Computed values

wurtzite AlAs (space group #186)
functional: PBE
cell volume per atom: 23.5 Å³/atom
measured: AlAs (F-43m): volume = 22.67 Å³/atom (diffraction)

MoTi<sub>3</sub>S<sub>8</sub> (space group #187), +1.6% uniaxial strain parallel to [11-20]
functional: GFN1-xTB (tight binding)
near-Fermi-level density of states (DOS, window half-width ≈ 0.4 eV): 0.553 states/eV per atom
energy relative to the unstrained structure: 1.641 meV/atom
tension-positive uniaxial stress: 1.695 GPa

Sn<sub>2</sub>CGe (space group #115)
functional: PBEsol
volumetric mass density: 6.219 g/cc
average nearest-neighbor distance: 2.376 angstrom
unit cell dimension a: 3.933 angstrom
c-axis lattice parameter: 11.12 angstrom
mean distance between the Sn site and its first-shell neighbors: 2.366 angstrom

Ni<sub>2</sub>Sc<sub>2</sub>N<sub>3</sub>Cl<sub>3</sub> (space group #187)
functional: LDA
net spin moment: 0.23 μ_B/atom

MnCoPtNi (space group Pmmm), +4.5% biaxial strain in the (001) plane
functional: LDA
near-Fermi-level density of states (DOS, window half-width ≈ 0.2 eV): 1.295 states/eV per atom
mean Fermi velocity ⟨v<sub>F</sub>⟩: 2.433 10⁵ m/s
spin polarization near the Fermi level: 21.23 %
highest spin magnetic moment among all atomic sites: 2.732 Bohr magnetons

Ge2SbAsTe5 (space group P3m1)
functional: revPBE
remark: doubtful: it includes the strain energy of another functional's geometry
ΔE<sub>f</sub>: -0.05 eV/atom

Sn<sub>2</sub>SSe, isolated sheet, uniaxially strained in-plane by +3.2%, normal to a shortest lattice vector
functional: PBE
in-plane lateral strain: -1.191 %

ZrSnTe4, sheet, +1.6% biaxial strain in its plane
functional: PBEsol
work function Φ: 5.32 eV